Simulation summary

According to GGA-PBEsol, LiBi2NbO6 [R3] (R3 order with 50% unlike pairs) has a median energy of optical excitations of 5.524 eV and a relative energy vs. the R3 ordering with 71% heteroatomic pairs of 16.65 meV per atom.
At the LDA level, V₃Co [Pm-3n] (uniaxial strain ∥ [001]: -3%) shows a near-Fermi-level density of states (DOS, window half-width ≈ 0.2 eV) of 0.826 states/eV per atom.
At the GGA-PBEsol level, Al₂B₆N₅P₃ [P3m1] (under uniaxial strain of +2% in the [1-100] direction, other dimensions fixed) shows an absorption edge at α = 10 μm⁻¹ of 3.267 eV, a reflectance R at λ = 589 nm of 23.95 %, an index of refraction at 589 nm of 2.916, an extinction coefficient k at 589 nm of 0.038, an index of refraction at 193 nm of 3.106 and an extinction coefficient k at 193 nm of 1.598.
According to rev-vdW-DF2, Zr₃Hf₂S₇Se₃ [P3m1] has an atomic volume of 23.1 A^3/atom.
At the MACE-MPA-0 (machine-learned potential) level, HfWCSi [R3m] (remark: without LO-TO splitting) shows a highest phonon wavenumber at q = 0 (without LO–TO splitting) of 486 cm⁻¹.
According to rVV10, C₁₂H₈AgN₅O₃ [C2] has an atomic volume of 10.8 A^3/atom. In experiments on it, the volume is 11.46 Å³/atom (293 K, diffraction).
At the HSE06 level, RbAlHf₂O₆ [P4/mmm] shows a calculated E_g^dir of 4.221 eV.
According to SOGGA, L21 NbCo₂Al has a formation enthalpy of -0.44 eV atom⁻¹.